Simulation summary

We ran PBEsol+SOC on B2 ScAl (Pm-3m) and found that its electronic density of states near the Fermi level (within about 0.4 eV) is 0.528 states/eV per atom. When ordered Ba0.5Ca0.5Te (R-3m) is calculated with B3PW91, the calculated E_g (direct) is 3.381 eV. When Cu2HgGeS2Se2 (C2) is calculated with r2SCAN, the cell volume per atom is 21.5 Å³ per atom. We ran r²SCAN+D3(BJ) on Ta2WVS8 (Pmm2) and found that its cell volume per atom is 18.7 Å³ per atom. We ran r2SCAN on TaTiFe4 (F-43m) (remark: doubtful) and found that its lowest zone-centre optic mode frequency (negative when imaginary) is 136.5 cm⁻¹. When Zr2TiSe4S2 (C2/m) is calculated with r²SCAN+D3(BJ), the theoretical density is 4.790 g/cm³, the average distance from each atom to its closest neighbor is 2.546 Å, the unit-cell parameter a is 13.50 Å, the b lattice parameter is 3.673 Å, the cell parameter along the c axis is 8.907 Å and the interaxial angle β in the conventional cell is 106.6 degrees. When VCr2SiC4 (P3m1) is calculated with MACE-MPA-0 (machine-learned potential), the arithmetic mean of the Voigt and Reuss shear moduli is 50.91 GPa, the E_Hill is 138.0 GPa, the elastic modulus C11 is 281.9 GPa, the elastic modulus C12 is 190.0 GPa, the elastic modulus C13 is 118.4 GPa and the elastic modulus C33 is 151.8 GPa. When Ti3Pt3Ge2Pb (I-4m2) is calculated with PBEsol (remark: doubtful), the static k value is 26.1. When ZnLaPt2Al2 (P-3m1) is calculated with mBEEF, the formation energy from the elements is -1.04 eV atom⁻¹. We ran HSE06 on Ag2O3 (Fdd2) (under biaxial strain of -3% in the (100) plane) and found that its lowest zone-centre optic mode frequency (negative when imaginary) is 117.0 cm⁻¹. When Cd3SeTe2 (I-4m2) is calculated with PBEsol, the theoretical density is 5.780 g/cm³, the average distance from each atom to its closest neighbor is 2.734 Å, the unit-cell parameter a is 4.508 Å, the cell parameter along the c axis is 18.99 Å and the mean bond length between the Cd site and its 4 nearest neighbours is 2.755 Å. We ran HSE06 on Cr3ReFe2Al2 (Fmmm) and found that its electronic density of states near the Fermi level (within about 0.4 eV) is 0.427 states/eV per atom, its arithmetic mean of the Voigt and Reuss shear moduli is 156.1 GPa, its E_Hill is 388.5 GPa, its highest Γ-point phonon frequency of the simulation cell is 462.9 cm⁻¹, its VRH Poisson's ratio is 0.244 and its longitudinal sound velocity v_l (polycrystalline) is 7.191 km s⁻¹. When LiSr2AgO4 (P4/mmm) (ε_[001] = -1.5%, uniaxial) is calculated with r²SCAN+rVV10, the calculated E_g (direct) is 1.052 eV. When Ba2V2O7 (C2/m) is calculated with r2SCAN (remark: doubtful), the effective mass of electrons is 2.62 m_0. We ran r2SCAN on rock-salt HfN (Fm-3m) (remark: without LO-TO splitting) and found that its top zone-centre optical mode is 494 cm⁻¹. When InAuI2 (C2/m) (-1% uniaxial strain along [100]) is calculated with r2SCAN, the unit-cell parameter a is 10.54 Å, the b lattice parameter is 6.168 Å, the cell parameter along the c axis is 5.868 Å, the theoretical density is 5.837 g/cm³, the average distance from each atom to its closest neighbor is 2.683 Å and the shortest Au–X distance (X in the first shell) is 2.599 Å. We ran r2SCAN on CoB (I41/amd) and found that its formation energy from the elements is -0.26 eV atom⁻¹. When MgGeSbAsO8 (Cm) is calculated with DD-RSH-CAM, the calculated bandgap is 5.18 eV. When TiAg (P4/mmm) is calculated with PET-OMAD-S (machine-learned potential), the highest Γ-point phonon frequency of the simulation cell is 251.5 cm⁻¹. We ran TM on K2Na2OSe (P4mm) and found that its cell volume per atom is 22.1 Å³ per atom. When alpha-quartz GeO2 (P3121) is calculated with PBEsol, the cell volume per atom is 13.6 Å³ per atom. Measurements on GeO2 (P3121) find a volume of 13.53 Å³/atom (diffraction). When ScAlCO (P63mc) is calculated with HSE06, the calculated bandgap is 2.17 eV. When Hf2ZrGa3 (Cmmm) (under biaxial strain of +2.25% in the (001) plane) is calculated with HSE06, the lowest zone-centre optic mode frequency (negative when imaginary) is 104.6 cm⁻¹. When ZnS (R3m) is calculated with PBEsol, the lowest zone-centre optic mode frequency (negative when imaginary) is 56.00 cm⁻¹, the mean high-frequency relative permittivity is 6.059, the static refractive index n(0) averaged over directions is 2.462 and the signed birefringence (n_ε − n_ω) is 0.013. Measurements on ZnS (cubic, F-43m) find an electronic permittivity of 5.13. Measurements on ZnS (wurtzite, P63mc) find a size of the birefringence of 0.004 (single crystal, at 1400 nm). Measurements on ZnS (β, cubic, F-43m) find a refractive index of 2.368 (single crystal, at 589 nm). We ran HISS on Pt3Ni2Au (P4/mmm) (at 5 GPa) and found that its net spin moment is 0.57 μ_B/atom. We ran PET-OMAD-S (machine-learned potential) on Y2ZnAl (Imm2) (remark: without LO-TO splitting) and found that its top zone-centre optical mode is 250 cm⁻¹. We ran r2SCAN on VInF3 (Pm-3m) and found that its largest atomic spin magnetic moment is 2.414 Bohr magnetons. We ran r2SCAN on LaAg2InO4 (P-3m1) and found that its effective mass of electrons is 0.39 m_0. We ran HSE06 on MgLiCuSnS4 (I-4) and found that its calculated E_g (direct) is 2.289 eV. We ran HSE06 on Cd2PdCuP2 (P-6m2) and found that its electronic density of states near the Fermi level (within about 0.2 eV) is 0.325 states/eV per atom. We ran r2SCAN on wurtzite BP (P63mc) (ε_[11-20] = +1.6%, uniaxial) (remark: without LO-TO splitting) and found that its top zone-centre optical mode is 811 cm⁻¹. In experiments on unstrained BP (zinc blende, F-43m), the highest zone-centre phonon is 794 cm⁻¹ (300 K, Raman scattering). When La4AlGa3 (Cm) (-1% biaxial strain in the (001) plane) is calculated with PBEsol (remark: without LO-TO splitting), the top zone-centre optical mode is 295 cm⁻¹.